When FeCoAl₂ (Imma) is calculated with r2SCAN, the formation energy is -0.4 eV per atom. When ZrSi₂N₄ (Cc) is calculated with r2SCAN, the formation energy is -1.3 eV per atom. We ran the learned potential PET-OMATPES, at its own relaxed structure and not DFT's on FeAl (P-3m1) and found that its volume in a learned potential, at its own relaxed structure is 12.58 Å³ per atom, its formation energy in a learned potential, at its own relaxed structures is -0.204 eV per atom and its energy above rivals in a learned potential, at its own relaxed structures is 43 meV per atom. When FeAl (Pm-3m) is measured, the volume is 12.32 Å³/atom (diffraction) and the formation enthalpy is -51.1 kJ/mol (298 K). We ran r2SCAN on ZrTiWMn₃ (P6₃mc) and found that its largest atomic moment is 2.73 μB, its magnetisation is 0.00 T and its size of the spin polarisation at Fermi level is 0.00 %. We ran r2SCAN+rVV10 on ScIrSbTe5 (C2/m) and found that its formation energy is -0.6 eV per atom. We ran rev-vdW-DF2 on Cs₂BaTiSe₅ (Pnma) and found that its net magnetic moment is 0.0 μB per atom. When Bi₂CrSbS₆ (P2₁/c) is calculated with r2SCAN+rVV10, the net magnetic moment is 0.0 μB per atom. We ran r2SCAN on U4Co4GaAl (P4/m) and found that its bulk modulus is 111 GPa. We ran PBEsol on Fe3Al2 (I4) and found that its largest atomic moment is 2.03 μB, its magnetisation is 1.06 T, its size of the spin polarisation at Fermi level is 31 % and its lead of parallel spins over the best other order is 32 meV per magnetic atom. When VWSi₂ (P1) is calculated with r2SCAN, the net magnetic moment is 0.0 μB per atom. When Ti₂Ni₃As₄ (Pm) is calculated with r2SCAN+rVV10 (remark: the magnetic order is undecided), the largest atomic moment is 0.08 μB, the magnetisation is 0.01 T, the size of the spin polarisation at Fermi level is 0.00 % and the lead of parallel spins over the best other order is 0.0 meV per magnetic atom. We ran r2SCAN on Nb₇Mn₄Pd₂ (C2/m) and found that its bulk modulus is 160 GPa. We ran r2SCAN on LiCuMn₃Te₄ (Pna2₁) and found that its shear modulus is 17 GPa and its Young's modulus is 44 GPa. When MgPdC (P4₂/mmc) is calculated with r2SCAN, the net magnetic moment is 0.0 μB per atom. When Mn₃MoN₄ (P4/mmm) is calculated with r2SCAN, the formation energy is -0.4 eV per atom. We ran r2SCAN on W3O5 (C2/m) and found that its formation energy is -1.9 eV per atom. When NaAgSc₂Se₄ (R-3m) is calculated with r2SCAN, the density is 4.95 g/cm³, the energy above competing phases is 18 meV/atom and the cohesive energy is 4.31 eV/atom. When cubic NiO is calculated with r2SCAN+U+rVV10, the net magnetic moment is 0.0 μB per atom. When Ti₇TaFe₈ (Pm-3m) is calculated with r2SCAN (remark: the magnetic order is undecided), the net magnetic moment is 0.1 μB per atom. When Zn3Au2F12 (P-1) (no spin) is calculated with r2SCAN, the volume is 13 Å³ per atom. We ran r2SCAN on SrIrO₄ (P2/c) and found that its net magnetic moment is 0.0 μB per atom. When Na2CdGeS4 (Pc) (no spin) is calculated with r2SCAN+rVV10, the volume is 25 Å³ per atom. We ran r2SCAN+rVV10 on HgZnSe2 (R3m) and found that its formation energy is -0.5 eV per atom. We ran r2SCAN on MnCoAs (F-43m) and found that its density is 7.38 g/cm³, its energy above competing phases is 85 meV/atom, its cohesive energy is 3.85 eV/atom and its states at Fermi level is 0.58 per eV per atom. When Nb₅ZnGa₃ (P6₃/mcm) (spin-restricted) is calculated with r2SCAN+rVV10, the theoretical band gap is 0.0 eV. When Sn4Si (P-1) is calculated with r2SCAN, the volume is 32 Å³ per atom. We ran r2SCAN on Sr10Ni5O19 (C2/m) and found that its bulk modulus is 122 GPa. When Ni₂IrO₅ (P-1) is calculated with r2SCAN+U, the net magnetic moment is 0.3 μB per atom. We ran r2SCAN on SnP₂O₇ (R-3) and found that its mass that the first step gives off as O2 is 19.1 %. We ran r2SCAN on CaSc2GaZrN5 (P3m1) and found that its volume is 12 Å³ per atom. When Li₂₀Ni₆N₉ (P-62m) is calculated with r2SCAN (remark: the magnetic order is undecided), the largest atomic moment is 0.81 μB, the magnetisation is 0.00 T, the size of the spin polarisation at Fermi level is 0.00 % and the lead of parallel spins over the best other order is -23 meV per magnetic atom. When V4PtGa3 (P-4m2) is calculated with r2SCAN, the largest atomic moment is 1.28 μB, the magnetisation is 0.00 T, the size of the spin polarisation at Fermi level is 0.00 % and the lead of parallel spins over the best other order is -85 meV per magnetic atom.